Computed values

Q: What does HSE06@PBE give for antifluorite K2Se (Fm-3m)?
A: The calculated Eg^dir is 3.075 eV.

Task: estimate the PBE result for ideal β-cristobalite GeO2.
Answer: cell volume per atom 21 Å³/atom
As measured, GeO2 (P42/mnm) has a volume of 9.21 Å³/atom (diffraction).

Q: What does PBE give for MnCoTe2S2 (Pm, #6) (+3.6% (001) biaxial strain) (remark: doubtful)?
A: The average DOS within approximately ±0.2 eV of the Fermi level is 0.655 states/eV per atom, the degree of spin polarisation around EF is 14.33 %, the maximum local spin moment is 2.795 μB, the ΔE vs. the undeformed cell is 18.75 meV atom⁻¹ and the average of the two in-plane principal stresses (tension taken as positive) is 4.205 GPa.

Q: What does LDA give for ZrTiN2 (R-3m) (+2% biaxial strain in the (0001) plane)?
A: The calculated bandgap is 0.0 eV.

Q: What does MACE-MPA-0 (machine-learned potential) give for MgMn2O4 (Fddd, #70) (remark: doubtful)?
A: The cell volume per atom is 12 Å³/atom.
As measured, MgMn2O4 (I41/amd) has a volume of 10.88 Å³/atom (diffraction).

Q: What does GFN1-xTB (tight binding) give for ordered AlP0.75Sb0.25 (Cm, #8)?
A: The cell volume per atom is 22 Å³/atom.

Task: estimate the rVV10 result for NbSnS4 (P2/m, #10).
Answer: average DOS within approximately ±0.4 eV of the Fermi level 0.356 states/eV per atom

Task: estimate the MACE-MPA-0+D3(BJ) (machine-learned potential) result for ordered Hg0.5Zn0.5O (P3m1, #156).
Answer: cell volume per atom 15 Å³/atom

Q: What does PBE give for ordered Hf0.5Ti0.5GeSi (C2, #5)?
A: The average DOS within approximately ±0.2 eV of the Fermi level is 0.338 states/eV per atom.

Task: estimate the PBEsol result for a sheet of VTe2 (remark: doubtful).
Answer: magnetic moment 0.2 Bohr magnetons per atom

Q: What does r2SCAN give for ScSiGeNbO8 (I-4m2, #119)?
A: The ΔEf is -2.9 eV per atom.

Task: estimate the PET-OMAD-S (machine-learned potential) result for SrB6 (Pm-3m) (-2.4% uniaxial strain along [110], other dimensions held).
Answer: ΔE vs. the undeformed cell 5.608 meV atom⁻¹ and longitudinal stress in uniaxial tension (+) or compression (−) -7.259 GPa

Q: What does PBEsol+D3(BJ) give for In2GaTe2Se (Immm, #71) (under uniaxial strain of +3% in the [010] direction, other dimensions fixed)?
A: The average DOS within approximately ±0.2 eV of the Fermi level is 0.370 states/eV per atom.

Task: estimate the HSE06 result for cubic BaTiO3 (Pm-3m) (+1.5% biaxial strain in the (110) plane).
Answer: calculated Eg^dir 2.992 eV
Experiment gives unstrained BaTiO3 (Pm-3m) a band gap of 3.41 eV (thermal gap from high-temperature equilibrium conductivity (above 600 C), conductivity minimum vs PO2).

Task: estimate the r2SCAN result for SrZrO2I2 (P4mm, #99).
Answer: effective mass of electrons 0.76 m₀

Q: What does PBEsol give for Pb2AlNbO6 (Amm2)?
A: The ρ is 8.624 g/cm^3, the mean nearest-neighbour distance is 2.048 Å, the lattice parameter along the a axis is 7.796 Å, the length of lattice vector b is 5.578 Å, the length of lattice vector c is 5.582 Å and the average distance from the Al site to its 6 nearest neighbors is 1.956 Å.

Task: estimate the HSE06@PBE result for a sheet of ordered In0.5Ga0.5S (remark: doubtful).
Answer: VBM depth below vacuum 6.7 eV

Q: What does revPBE+D3(BJ) give for ordered In0.75Ga0.25Se0.5S0.5 (P3m1, #156)?
A: The calculated bandgap is 0.6 eV.

Q: What does PBEsol give for ZnGa2 (P4/mmm)?
A: The cell volume per atom is 17 Å³/atom.

Q: What does SevenNet-l3i5+D3(BJ) (machine-learned potential) give for HfSnS2Se2 (P3m1, #156) ([11-20] axis strained uniaxially by -0.75%)?
A: The lowest ω_opt(Γ) (< 0 if imaginary) is 19.77 cm-1.

Q: What does PBE+D3(BJ) give for AlSb ([111] axis strained uniaxially by -0.5%)?
A: The calculated Eg^dir is 1.515 eV.
Measurements on unstrained AlSb (F-43m) find a smallest direct gap of 2.22 eV (300 K).

Task: estimate the PBEsol result for FeNiB2 (Amm2, #38) ([010] axis strained uniaxially by +2%).
Answer: cell volume per atom 8 Å³/atom

Q: What does PET-MAD-S 1.6 (machine-learned potential) give for Hf3ZrN4 (Cmmm)?
A: The cell volume per atom is 12 Å³/atom.

Task: estimate the PBEsol result for W2MoGeSi5 (Cm, #8) (+1% (001) biaxial strain).
Answer: average DOS within approximately ±0.2 eV of the Fermi level 0.108 states/eV per atom, ΔE vs. the undeformed cell 4.620 meV atom⁻¹ and average of the two in-plane principal stresses (tension taken as positive) 5.354 GPa

Task: estimate the PBEsol result for baddeleyite-type TiO2 (P2_1/c, #14) (pressurized to 8 GPa).
Answer: lattice parameter along the a axis 4.703 Å, length of lattice vector b 4.839 Å, length of lattice vector c 4.906 Å, ρ 4.819 g/cm^3, mean nearest-neighbour distance 1.906 Å and minimum distance from Ti to its nearest neighbors 1.866 Å
Measurements on TiO2 (akaogiite, P21/c) at ambient pressure find a density of 4.72 g/cm³.

Task: estimate the r2SCAN result for YSc2N3 (P-3m1, #164) (remark: without LO-TO splitting).
Answer: maximum zone-center phonon frequency (no LO-TO splitting) 634 cm-1

Task: estimate the r2SCAN+rVV10 result for Mn3Ni3SbP2 (P-6, #174) (+2.4% (0001) biaxial strain).
Answer: magnetic moment 1.2 Bohr magnetons per atom

Q: What does PBEsol give for ScVNb2O8 (C222, #21)?
A: The ΔEf is -2.8 eV per atom.

Task: estimate the PBEsol result for CsAgO (I4/mmm, #139).
Answer: effective mass of electrons 0.38 m₀

Q: What does PBEsol give for YAl3O6 (R3, #146)?
A: The effective mass of electrons is 0.43 m₀.

Task: estimate the PBEsol result for Ge2SnTiO6 (P4/mmm, #123).
Answer: ρ 5.602 g/cm^3, mean nearest-neighbour distance 2.086 Å, lattice parameter along the a axis 3.933 Å, length of lattice vector c 7.814 Å and average distance from the Ge site to its 12 nearest neighbors 2.776 Å

Task: estimate the PBE result for C15 ScIr2.
Answer: average DOS within approximately ±0.2 eV of the Fermi level 0.671 states/eV per atom